DFT results

Al<sub>2</sub>GeS(110) slab in I-42d, 7.9 Å thick layer / r²SCAN / conduction band minimum below the vacuum level: 4.15 eV
Ti<sub>8</sub>C<sub>3</sub>N<sub>2</sub> in C2/m, neutral C<sub>N</sub>, 26 atoms per supercell / r²SCAN / mean radial shift ⟨Δr⟩ of the defect's first neighbours (negative if inward): 0.012 Å / largest displacement magnitude among host-lattice atoms: 0.019 Å
ordered Ga<sub>0.5</sub>Al<sub>0.5</sub>P<sub>0.5</sub>Sb<sub>0.5</sub> in P2/m / B1WC (remark: doubtful) / computed largest gap near E<sub>F</sub>: 0.537 eV / computed occupied-unoccupied gap: 0.537 eV
ordered BaIrSn<sub>0.5</sub>Si<sub>0.5</sub> in P4mm, neutral V<sub>Ba</sub> (next to 4 Ir and 4 Sn), supercell size: 24 atoms, reference: pure elements / HSE (remark: doubtful: it includes the strain energy of another functional's geometry) / E<sub>form</sub>: 1.17 eV
Li<sub>2</sub>TlI<sub>3</sub> in P-4m2, neutral I<sub>i</sub>, supercell size: 48 atoms, reference: pure elements / rev-vdW-DF2 (remark: doubtful: it includes the strain energy of another functional's geometry) / E<sub>form</sub>: 0.61 eV
IrPdCuGa in F-43m, Li<sub>Ga</sub>, 1 of 8 replaced / OFR2 / density of states within about 0.4 eV of the Fermi energy: 0.575 states/eV per atom
ordered Ca<sub>2</sub>NBr<sub>0.5</sub>I<sub>0.5</sub>(11-20) slab in R-3m, 5.6 Å thick layer / r²SCAN / VBM depth below vacuum: 3.08 eV
FeCo<sub>2</sub>S<sub>4</sub> in I4<sub>1</sub>/amd, neutral Fe<sub>Co</sub>, 28 atoms per supercell / GGA-PBEsol / density of states within about 0.4 eV of the Fermi energy: 0.739 states/eV per atom
InGaAl5P7 in R3m, neutral phosphorus vacancy (site 5 of 7), 42-atom cell / EV93 / computed occupied-unoccupied gap: 0.069 eV
MgZn2O3 in Amm2, neutral Mg vacancy (site 2 of 2), 24-atom cell / r²SCAN+rVV10 / mean radial shift ⟨Δr⟩ of the defect's first neighbours (negative if inward): 0.146 Å / largest displacement magnitude among host-lattice atoms: 0.349 Å
ordered V<sub>2</sub>Al<sub>0.75</sub>Ga<sub>0.25</sub> in Immm / r²SCAN / mass density: 5.536 g/cc / average distance from each atom to its closest neighbor: 2.550 Å / lattice parameter along the a axis: 4.405 Å / cell length b: 8.627 Å / lattice constant c: 8.811 Å / average distance between Ga and its 10 nearest neighbours: 2.697 Å
Sc<sub>2</sub>Cu<sub>2</sub>Zn<sub>3</sub>(100) slab in C2/m, 4.2 Å thick layer / HSE12s / computed energy gap: 0.00 eV
Ru<sub>2</sub>CuAl<sub>3</sub>(100) slab in P4/nmm, 4.2 Å thick layer / HSE12s / computed energy gap: 0.00 eV
Cs<sub>2</sub>GeBrCl<sub>4</sub>I in I4mm / AM05 / orientationally averaged effective hole mass (harmonic average): 1.173 m_0
Fe<sub>2</sub>Hf<sub>3</sub>Si<sub>4</sub>(010) slab in C2/m, 7.8 Å thick layer / HSE / vacuum work function: 4.36 eV
RuRh2Co in P4/mmm / GGA-PBEsol / wavenumber of the lowest-lying optical phonon at the Brillouin zone centre (negative if imaginary): 143.8 cm-1
H<sub>2</sub>MnOCl<sub>2</sub> in Pnma / GGA-PBEsol / maximum atom-resolved spin moment: 4.206 μB
AgAlSe2 in R-3m / PET-MAD-S 1.6 (machine-learned potential) / atomic volume: 23.2 Å³/atom [measured: AgAlSe2 (I-42d): volume = 23.83 Å³/atom (diffraction)]
ordered Mg<sub>0.125</sub>Cd<sub>0.75</sub>Zn<sub>0.125</sub>Se in I-4m2, neutral Zn<sub>Cd</sub>, 32 atoms per supercell / SCAN0 / computed largest gap near E<sub>F</sub>: 2.574 eV / computed occupied-unoccupied gap: 2.574 eV
AuCu<sub>2</sub>Sn<sub>3</sub> in P-3m1, In<sub>Sn</sub> (site 2 of 3), 1 of 18 replaced / r²SCAN / density of states within about 0.4 eV of the Fermi energy: 0.316 states/eV per atom
CoNiGe<sub>4</sub> in Fmmm / GGA-PBEsol / density of states within about 0.4 eV of the Fermi energy: 0.394 states/eV per atom
Y<sub>3</sub>Sb<sub>2</sub>S in P-3m1 / GGA-PBEsol / elastic constant C<sub>33</sub>: 114.1 GPa / elastic constant C<sub>44</sub>: 65.58 GPa / Poisson's ratio (Hill): 0.253 / polycrystalline P-wave velocity: 4.768 km/s / speed of sound (shear waves, polycrystal): 2.742 km/s / Debye temperature (elastic): 307.1 K
YScCu<sub>2</sub>O<sub>2</sub>Se<sub>2</sub> in P4mm, Ca<sub>Y</sub>, 1 of 4 replaced / HSE (remark: doubtful: it includes the strain energy of another functional's geometry) / ΔE<sub>sub</sub>: 2.20 eV
Cs<sub>2</sub>CaCl<sub>2</sub>I<sub>2</sub> in I4/mmm / PET-OMat-S (machine-learned potential) / elastic constant C<sub>44</sub>: 2.87 GPa / Poisson's ratio (Hill): 0.290 / polycrystalline P-wave velocity: 2.471 km/s / speed of sound (shear waves, polycrystal): 1.343 km/s / Debye temperature (elastic): 127.6 K